First-principles data

Within PBE0, ZnSeO$_{3}$ (Pbca) is found to have a mean atomic volume of 13.9 Å³ per atom. Experiment gives ZnSeO3 (Pbca) a volume of 13.40 Å³/atom (diffraction). ZnWO$_{4}$ (P2/c) was studied in r²SCAN+D4, where its highest Γ-point phonon frequency including LO-TO splitting equals 906 cm^-1. In4Se3 (Pnnm) was studied in rev-vdW-DF2, where its mean atomic volume equals 28.2 Å³ per atom. Within AM05, Ba5Nb4O15 (P-3m1) is found to have a cell parameter a of 5.778 angstrom and a cell parameter along the c axis of 11.775 angstrom. In the lab, it shows a = 5.788, c = 11.778 Å (5H). Within MS2, CsBa$_{2}$SnS$_{4}$Cl (P2$_{1}$/c) is found to have an E$_{f}$ of -1.72 eV per atom. Within r2SCAN, BaNd$_{2}$Ti$_{3}$O$_{10}$ (P2$_{1}$/m) (remark: it relaxed far from the starting structure) is found to have a mean atomic volume of 13.2 Å³ per atom. Measurements on it find a volume of 12.99 Å³/atom (diffraction). Li$_{2}$GeO$_{3}$ (Cmc2$_{1}$) was studied in revPBE+D3, where its highest Γ-point phonon frequency including LO-TO splitting equals 876 cm^-1. InI (Cmcm) was studied in revPBE+D3, where its cell parameter a equals 4.767 angstrom, its lattice parameter b equals 12.603 angstrom and its cell parameter along the c axis equals 4.730 angstrom. Measurements on InI (Cmcm) find a = 4.75, b = 12.76, c = 4.91 Å (diffraction, on the paper's own axes). antiperovskite MgNi$_{3}$C was studied in vdW-DF2, where its Ni spin moment equals 0.00 μ_B. LaRhO$_{3}$ (Pnma) was studied in optB88-vdW, where its cell parameter a equals 5.832 angstrom, its lattice parameter b equals 7.919 angstrom and its cell parameter along the c axis equals 5.507 angstrom. Experiment gives it a = 3.94 Å (perovskite type, on the paper's own axes). NaClO3 (P213) (on the r2SCAN+D4 structure) was studied in r2SCAN, where its ion-clamped dielectric constant equals 2.34. Measurements on it find an electronic permittivity of 2.26 (square of refractive index, labelled sodium D line). CdCl2-type NiCl$_{2}$ was studied in vdW-DF-cx, where its Ni spin moment equals 1.44 μ_B. In experiments on it, the ordered moment is 2.11 μB (for Ni). Within rVV10, Reuss's bound, as under hydrostatic pressure, crednerite CuMnO$_{2}$ is found to have a B$_{0}$ of 96 GPa. In experiments on it, the bulk modulus is 116 GPa (monoclinic distorted delafossite, powder, synchrotron XRD in diamond anvil cell). Within MACE-MPA-0 (a learned potential that was trained on PBE), at its own relaxed structure and not DFT's, beta-BeI$_{2}$ is found to have a mean atomic volume of 40.2 Å³ per atom. Experiment gives BeI2 (I41/acd) a volume of 33.01 Å³/atom (diffraction). rhombohedral Bi2Se3 (R-3m) was studied in r2SCAN, where its cell parameter a equals 4.165 angstrom and its cell parameter along the c axis equals 30.196 angstrom. In experiments on it, a = 4.14, c = 28.6 Å (Sb2Te3 type). BaHgS2 (Pmc21) was studied in rev-vdW-DF2, where its mean atomic volume equals 27.9 Å³ per atom. When BaHgS2 (Pmc21) is measured, the volume is 27.86 Å³/atom (296 K, diffraction).